When K3Li [Fm-3m] is calculated with GGA-PBEsol, the average DOS within approximately ±0.4 eV of the Fermi level is 0.683 states/eV per atom, the polycrystalline shear modulus in the Voigt-Reuss-Hill approximation is 1.61 GPa, the polycrystalline Young's modulus (Hill) is 4.34 GPa, the highest phonon frequency at q = 0 for the cell used in the calculation is 126.4 cm^-1, the alloy formation energy referenced to the Im$\bar{3}$m phases of potassium and lithium is 96.79 meV atom⁻¹ and the polycrystalline Poisson's ratio ν (Hill average) is 0.347.
In experiments on InP (F-43m), the volume is 25.03 Å³/atom (diffraction). When zincblende InP [F$\bar{4}$3m, cubic] is calculated with LAK, the volume per atom is 26.7 Å3/atom.
Experimentally, unstrained CuAlO2 (R-3m) has a volume of 10.04 Å³/atom (diffraction). When delafossite CuAlO$_{2}$ [R$\bar{3}$m, rhombohedral] (-3% (0001) biaxial strain) is calculated with GGA-PBEsol, the volume per atom is 9.4 Å3/atom.
When rhombohedral Sr$_{3}$Ga$_{3}$SiGe$_{2}$H$_{3}$ [R3, rhombohedral] is calculated with r²SCAN, the effective mass of electrons is 0.27 m₀.
We ran HSE06@PBE on cubic BeWO$_{4}$ [F$\bar{4}$3m, cubic] and found that its calculated minimum direct energy gap is 6.776 eV.
When tetragonal MgCd$_{2}$Te$_{3}$ [I$\bar{4}$m2, tetragonal] is calculated with SCAN, the calculated minimum direct energy gap is 1.608 eV.
We ran revTPSS on B2 NiAl [Pm$\bar{3}$m, cubic] and found that its average DOS within approximately ±0.4 eV of the Fermi level is 0.425 states/eV per atom.
We ran Stillinger-Weber (force field) on zincblende ZnS (uniaxial strain ∥ [110]: -1%) and found that its energy difference ΔE with respect to the unstrained lattice is 0.414 meV atom⁻¹ and its uniaxial stress σ (positive in tension) is -0.703 GPa.
We ran PW91 on AlB2-type YB$_{2}$ (uniaxial strain ∥ [11$\bar{2}$0]: +1%) and found that its average DOS within approximately ±0.2 eV of the Fermi level is 0.318 states/eV per atom and its average electron speed at the Fermi level is 6.030 10⁵ m/s.
When O3-NaCoO$_{2}$ [R$\bar{3}$m, rhombohedral] (-0.5% (0001) biaxial strain) is calculated with LDA (VWN), the effective mass of electrons is 1.07 m₀.
When AlN (F-43m) is measured, the highest zone-centre phonon is 646 cm⁻¹ (film, infrared spectroscopic ellipsometry). We ran GGA-PBEsol on 2H-AlN (external pressure of 20 GPa) (remark: without LO-TO splitting) and found that its top zone-centre optical mode is 787 cm^-1.
We ran optB86b-vdW on rutile SnO$_{2}$ [P4$_{2}$/mnm, tetragonal] and found that its harmonic average of the effective mass of holes over crystal directions is 1.432 m₀.
When MgZn2O3 (alloy, P63mc) is measured, the band gap is 3.99 eV (film, optical transmission). We ran MS2 on tetragonal MgZn$_{2}$O$_{3}$ [I4/mmm, tetragonal] (uniaxial strain ∥ [001]: -1.5%) and found that its calculated minimum direct energy gap is 2.927 eV.
We ran MS2 on tetragonal Ga$_{2}$AlP$_{3}$ [I$\bar{4}$m2, tetragonal] (remark: doubtful) and found that its effective mass of electrons is 0.35 m₀.
Measurements on La2O3 (P-3m1) find a highest zone-centre phonon of 408 cm⁻¹ (single crystal, Raman spectroscopy). When hexagonal La$_{2}$O$_{3}$ is calculated with GGA-PBEsol (remark: without LO-TO splitting), the top zone-centre optical mode is 439 cm^-1.
In the lab, ZnO (P63mc) shows a band gap of 3.2 eV (wurtzite). When wurtzite ZnO is calculated with PBE0@PBE, the calculated band-gap energy is 3.32 eV.
We ran GGA-PBEsol on rhombohedral ordered Ga$_{0.5}$Al$_{0.5}$N [R$\bar{3}$m, rhombohedral] (remark: without LO-TO splitting) and found that its top zone-centre optical mode is 683 cm^-1.
Measurements on unstrained GaAs (F-43m) find a volume of 22.59 Å³/atom (diffraction). When zincblende GaAs [F$\bar{4}$3m, cubic] (-1.5% (111) biaxial strain) is calculated with GGA-PBEsol, the volume per atom is 22.2 Å3/atom.
In experiments on LiPd2Sn (Fm-3m), the volume is 15.36 Å³/atom (diffraction). When cubic LiPd$_{2}$Sn [Fm$\bar{3}$m, cubic] is calculated with LDA, the volume per atom is 14.9 Å3/atom.
In experiments on unstrained CdTe (F-43m), the shear modulus is 14 GPa (polycrystal, 298 K) and the Young's modulus is 35.9 GPa (ceramic, 298 K, hot pressed). In experiments on unstrained CdTe (zincblende, F-43m), the hole mass is 0.66 m_e. When zincblende CdTe [F$\bar{4}$3m, cubic] (uniaxial strain ∥ [001]: +1.5%) is calculated with GGA-PBEsol, the harmonic average of the effective mass of holes over crystal directions is 0.129 m₀, the polycrystalline shear modulus in the Voigt-Reuss-Hill approximation is 14.10 GPa, the polycrystalline Young's modulus (Hill) is 37.97 GPa, the energy difference ΔE with respect to the unstrained lattice is 0.575 meV atom⁻¹ and the uniaxial stress σ (positive in tension) is 0.379 GPa.
When trigonal BeZnS$_{2}$ [P3m1, trigonal] is calculated with HSE06@PBE, the calculated minimum direct energy gap is 4.498 eV.
As measured, unstrained AuIn2 (Fm-3m) has a resistivity of 6.3 μΩ cm (273 K). We ran r²SCAN on blue gold (AuIn$_{2}$) (+0.8% (001) biaxial strain) and found that its bulk resistivity at room temperature is 8.1 micro-ohm cm.
When γ-TiAl [P4/mmm] (-2.4% uniaxial strain along [110], other dimensions held) is calculated with GGA-PBEsol, the nearest-neighbor distance averaged over all atoms is 2.764 Å, the minimum distance from Ti to its nearest neighbors is 2.764 Å and the distance from Ti to its farthest first-shell neighbor is 2.824 Å.
We ran PBE+rVV10L on hexagonal close-packed Mg and found that its softest optical mode frequency at q = 0 (negative if unstable) is 127.7 cm^-1.